kesterite ZnAg$_{2}$SiS$_{4}$ | LDA | volume per atom: 20 A^3/atom
GaZnIr$_{2}$ (space group P4/mmm) | HISS+SOC | volume per atom: 13 A^3/atom
Zn$_{2}$SeTe (space group P3m1) | r²SCAN | volume per atom: 26 A^3/atom
Ir$_{3}$Nb$_{2}$Mg (space group P4/mmm) | HISS | volume per atom: 15 A^3/atom
InTi$_{2}$S (space group R3m) | BLYP | volume per atom: 19 A^3/atom
B2 AlRh (space group Pm$\bar{3}$m) | optPBE-vdW | volume per atom: 14 A^3/atom
TiSe2 (space group Fd-3m) | PBEsol | volume per atom: 21 A^3/atom [experimental value: TiSe2 (P-3m1): volume 21.80 Å³/atom (diffraction)]
Zn$_{3}$Mg$_{2}$S$_{5}$ (space group R3m) | r²SCAN | volume per atom: 21 A^3/atom